DFT results

[DFT-r2SCAN] Ru5Pt (space group P-6m2): unit-cell edge length a = 2.715 Å, lattice parameter c = 12.98 Å, density = 14.04 g cm⁻³, mean NN distance = 2.623 Å, min. internuclear distance = 2.592 Å
[DFT-r2SCAN] HgZn2S3 (space group P21): unit-cell edge length a = 3.898 Å, unit cell dimension b = 6.399 Å, lattice parameter c = 10.53 Å
[r²SCAN+rVV10] W2NCl8 (space group P-1), C-on-N substitution, site fraction 1/4: unit-cell edge length a = 6.218 Å, unit cell dimension b = 6.273 Å, lattice parameter c = 7.012 Å, ⟨d⟩ from the doped site to its 2 NNs = 1.847 Å, change in average atomic volume = 0.302 %
[DFT-r2SCAN] Ca3Mn2O7 (space group Cmc21), Al-on-Mn substitution, 25% Al doping (remark: not the ground state; doubtful): unit-cell edge length a = 19.25 Å
[DFT-r2SCAN] TiHf4NbC6 (space group P3m1), P substituting for C (site 1 of 6), 1 in 24: unit-cell edge length a = 3.248 Å, lattice parameter c = 15.89 Å, ⟨d⟩ from the doped site to its 6 NNs = 2.436 Å, change in average atomic volume = 1.777 %
[DFT-r2SCAN] CoAl2 (space group P4/mmm), Zn substituting for Al, 1 in 16: unit-cell edge length a = 4.085 Å, lattice parameter c = 2.624 Å, ⟨d⟩ from the doped site to its 10 NNs = 2.647 Å, change in average atomic volume = -0.161 %
[DFT-r2SCAN] SrCa2MgAu4 (space group R-3m), Ag-on-Mg substitution, site fraction 1/4: unit-cell edge length a = 5.005 Å, lattice parameter c = 26.42 Å, ⟨d⟩ from the doped site to its 8 NNs = 3.156 Å, change in average atomic volume = 0.646 %
[DFT-HSE06] alpha-BiSeO3Cl: unit-cell edge length a = 6.724 Å, unit cell dimension b = 8.026 Å, lattice parameter c = 8.671 Å [observed: a = 6.353, b = 7.978, c = 8.651 Å (single crystal, 295 K, single-crystal X-ray diffraction, on the paper's own axes)]
[DFT-r2SCAN] BaHBr2 (space group Pm): unit-cell edge length a = 6.067 Å, unit cell dimension b = 5.032 Å, lattice parameter c = 8.393 Å, density = 4.059 g cm⁻³, mean NN distance = 2.520 Å, interaxial angle β in the conventional cell = 107.9 deg
[DFT-r2SCAN] Sn5Si2Ge7 (space group R3m): unit-cell edge length a = 4.212 Å, lattice parameter c = 72.74 Å
[DFT-r2SCAN] Cd3PCl3 (space group Pm), As-on-P substitution, site fraction 1/4: unit-cell edge length a = 6.974 Å, unit cell dimension b = 4.407 Å, lattice parameter c = 7.001 Å, ⟨d⟩ from the doped site to its 4 NNs = 2.540 Å, change in average atomic volume = 0.852 %
[DFT-r2SCAN] AgInTe2 (space group I-42d), Cu-on-In substitution, site fraction 1/8: unit-cell edge length a = 6.431 Å, lattice parameter c = 12.84 Å, ⟨d⟩ from the doped site to its 4 NNs = 2.576 Å, change in average atomic volume = -2.712 %
[DFT-r2SCAN] Hf3ZrBi2As2 (space group P3m1), Si substituting for As (next to 6 Hf), 1 in 8: unit-cell edge length a = 3.939 Å, lattice parameter c = 13.43 Å, ⟨d⟩ from the doped site to its 6 NNs = 2.604 Å, change in average atomic volume = -0.096 %
[DFT-r2SCAN] Ag5Zn2Ga4 (space group C2/m): unit-cell edge length a = 18.49 Å, unit cell dimension b = 3.086 Å, lattice parameter c = 6.513 Å, density = 8.508 g cm⁻³, mean NN distance = 2.684 Å, interaxial angle β in the conventional cell = 94.39 deg
[DFT-r2SCAN] CaMgYZn (space group P4mm): unit-cell edge length a = 3.621 Å, lattice parameter c = 8.053 Å, density = 3.439 g cm⁻³, mean NN distance = 3.162 Å, min. internuclear distance = 3.046 Å
[DFT-r2SCAN] LaZn2Al2 (space group I4/mmm), Hg-on-Al substitution, site fraction 1/10: unit-cell edge length a = 4.271 Å, lattice parameter c = 10.96 Å, ⟨d⟩ from the doped site to its 4 NNs = 2.671 Å, change in average atomic volume = 1.228 %
[DFT-r2SCAN] Ta2MnAu9 (space group P4/mmm): unit-cell edge length a = 4.137 Å, lattice parameter c = 12.34 Å, density = 17.22 g cm⁻³, mean NN distance = 2.899 Å, average bond length from Ta to its 12 closest atoms = 2.917 Å
[DFT-PBEsol] TiW2NbO8 (space group Pmm2), Pd substituting for W (site 2 of 2), 1 in 4: unit-cell edge length a = 3.925 Å, unit cell dimension b = 6.385 Å, lattice parameter c = 8.752 Å, ⟨d⟩ from the doped site to its 5 NNs = 2.481 Å, change in average atomic volume = 5.461 %
[DFT-r2SCAN] Ba3ZrRu2O9 (space group P63/mmc), Mn-on-Ru substitution, site fraction 1/4: unit-cell edge length a = 5.787 Å, lattice parameter c = 14.27 Å, ⟨d⟩ from the doped site to its 6 NNs = 1.925 Å, change in average atomic volume = -0.512 %
[r²SCAN+D3(BJ)] sudovikovite (PtSe2), Y-on-Pt substitution, site fraction 1/9: unit-cell edge length a = 3.711 Å, lattice parameter c = 5.753 Å, ⟨d⟩ from the doped site to its 6 NNs = 2.787 Å, change in average atomic volume = 8.259 %
[DFT-r2SCAN] RuAl2 (space group Fddd), Pb-on-Ru substitution, site fraction 1/8: unit-cell edge length a = 4.726 Å, unit cell dimension b = 8.139 Å, lattice parameter c = 9.071 Å, ⟨d⟩ from the doped site to its 10 NNs = 2.807 Å, change in average atomic volume = 5.775 %
[DFT-r2SCAN] Cu9Al2Ge (space group P4/mmm): unit-cell edge length a = 3.668 Å, lattice parameter c = 10.84 Å
[DFT-r2SCAN] WMoS2Se2, Cl-on-S substitution (next to 2 Mo and 1 W) in a sheet, site fraction 1/12: unit-cell edge length a = 3.262 Å, unit cell dimension b = 5.650 Å, thickness d from the bottommost to the topmost atom = 3.294 Å, ⟨d⟩ from the doped site to its 3 NNs = 2.512 Å, ΔA_atom/A_atom = 0.757 %
[DFT-r2SCAN] AuGa5Te8 (space group P-42m): unit-cell edge length a = 5.957 Å, lattice parameter c = 12.29 Å